Computed values

InN [F-43m] by GFN1-xTB (tight binding) -> volume 17.4 Å³ per atom; vs experiment: InN (P63mc): volume 15.39 Å³/atom (diffraction)
TiReS2Se2 [P-6m2], -0.75% biaxial strain in the (0001) plane by LAK (remark: doubtful) -> magnetic moment 0.17 μB per atom
GaAlCdTe4 [I-4, No. 82] by LDA -> theoretical band gap 1.25 eV
cubic VN by GFN1-xTB (tight binding) (remark: without LO-TO splitting) -> highest zone-center phonon 351 cm⁻¹
SnRb2F6 [P-3m1, No. 164] by r2SCAN -> theoretical smallest direct gap 6.076 eV
NbTiSr2O6 [P4/mmm, No. 123], constrained to the Sr2ZrNbO6 lattice by PBEsol -> density of states within about 0.2 eV of the Fermi level 0.225 states/eV per atom
Cs2CuInBr6 [I4/mmm], +1.5% biaxial strain in the (110) plane, other dimensions held by PBE -> electron effective mass 1.09 electron masses
Si2GeO6 [C222, No. 21], under biaxial strain of -2% in the (001) plane by r2SCAN -> lattice constant a 5.017 Å, lattice constant b 8.844 Å, lattice constant c 5.795 Å, density 2.904 g/cm³, mean distance to the nearest neighbour 1.618 Å, shortest distance from Ge to its first shell of neighbours 1.723 Å
Ge2Bi2Te5 [R3m, No. 160], under biaxial strain of +0.5% in the (0001) plane by rev-vdW-DF2 -> lattice constant a 4.309 Å, lattice constant c 53.73 Å, density 6.926 g/cm³, mean distance to the nearest neighbour 2.994 Å, shortest distance from Te to its first shell of neighbours 2.854 Å, longest distance from Te to its first shell of neighbours 3.292 Å; vs experiment: unstrained Ge2Bi2Te5 (trigonal, P-3m1): density 7.28 g/cm³ (87 K, from X-ray cell)
Al3BP3Sb [P3m1] by PBEsol -> formation energy -0.08 eV per atom
KBiO2 [R-3m], at 2.5 GPa by BLYP (remark: doubtful) -> hole mass (harmonic mean over directions) 2.258 m_e
MgZn5O6 [P3m1], +2% uniaxial strain along [1-100] by r2SCAN -> lattice constant a 3.289 Å, lattice constant c 15.50 Å, density 5.186 g/cm³, mean distance to the nearest neighbour 1.977 Å, shortest distance from O to its first shell of neighbours 1.966 Å, longest distance from O to its first shell of neighbours 1.991 Å